Calculated properties

rev-vdW-DF2 predicts that orthorhombic W3NbS6Te2 (Imm2, orthorhombic) (at the lattice parameters of W3VS6Te2) has an electronic density of states near the Fermi level (within about 0.4 eV) of 0.309 states/eV per atom.

vdW-DF-C09 predicts that orthorhombic ordered Cs0.5K1.5S (Fmmm, orthorhombic) (remark: doubtful: it includes the strain energy of another functional's geometry) has an energy relative to the P-4m2 ordering of -2.066 meV atom⁻¹.

r2SCAN meta-GGA gives NaCl-type chromium monocarbide a net spin moment of 0.95 μB per atom.

DFT (PBEsol) predicts that trigonal BaIrSiO6 (P312, trigonal) (remark: doubtful) has an atomic volume of 13.8 Å^3/atom.

DFT-LDA predicts that monoclinic tantalum ditelluride (C2/m, monoclinic) (under 1.5 GPa pressure) has a computed bandgap of 0.00 eV. Experimentally, TaTe2 (C2/m) at ambient pressure has a band gap of 0 eV (metallic, no gap).

PET-OMAD-S (machine-learned potential) gives cubic Au3PS4 (P-43m, cubic) an E_form of 0.04 eV per atom.

HSE06+D3 gives rhombohedral HfSnPtSe6 (R3, rhombohedral) (under 1 GPa pressure) a computed bandgap of 1.33 eV.

DFT (PBEsol) predicts that Mn2IrIn (F-43m) has an electronic density of states near the Fermi level (within about 0.2 eV) of 0.697 states/eV per atom, an avg. Fermi velocity vF of 3.526 10⁵ m/s, a spin polarization around the Fermi energy of -7.08 % and a maximum site-projected spin moment of 3.478 Bohr magnetons.